{"formula": "AgAlO2 (silver aluminum oxide)", "sg": "I-42d", "xc": "r2SCAN meta-GGA", "formation energy [eV atom⁻¹]": -2.10}
{"formula": "MoAlSi", "sg": "Fdd2", "xc": "HSE06 hybrid DFT", "formation energy [eV atom⁻¹]": -0.43}
{"formula": "Ba2PdCuAl6", "sg": "R-3m", "xc": "DFT (PBEsol)", "volume per atom [A^3/atom]": 22.2}
{"formula": "AgCuScAlS4", "sg": "I-4", "xc": "r2SCAN+D3(BJ)", "formation energy [eV atom⁻¹]": -1.17}
{"formula": "In6N3PAs2", "sg": "P31m", "case": "at a pressure of 6 GPa", "xc": "r2SCAN meta-GGA", "volume per atom [A^3/atom]": 19.8}
{"formula": "V2AlC MAX phase", "sg": "P63/mmc", "case": "-1.5% biaxial strain in the (11-20) plane, other dimensions held", "xc": "HSE06 hybrid DFT", "min. optical phonon freq. at Γ (imag. as negative) [1/cm]": 121.7}
{"formula": "LaTaO4", "sg": "Cmc21", "case": "-3% biaxial strain in the (100) plane", "xc": "PET-MAD-S 1.6 (machine-learned potential)", "volume per atom [A^3/atom]": 13.0, "measured": "unstrained LaTaO4 (Cmc21): volume 13.70 Å³/atom (diffraction)"}
{"formula": "LiScRhAs", "sg": "F-43m", "xc": "HSE06 hybrid DFT", "formation energy [eV atom⁻¹]": -1.04}
{"formula": "BaCuSnSb", "sg": "Cmcm", "xc": "MACE-MPA-0 (machine-learned potential)", "volume per atom [A^3/atom]": 28.1}
{"formula": "ordered AlP0.5Sb0.5", "sg": "R3m", "xc": "HSE06 hybrid DFT", "volume per atom [A^3/atom]": 24.7}
{"formula": "ordered Ga0.8Al0.2As", "sg": "Imm2", "xc": "DFT (PBEsol)", "remark": "doubtful", "static ε_r": 14.9}
{"formula": "ZrTi2PtO", "sg": "I4/mcm", "xc": "OFR2", "density of states within about 0.2 eV of the Fermi energy [states/eV per atom]": 0.757}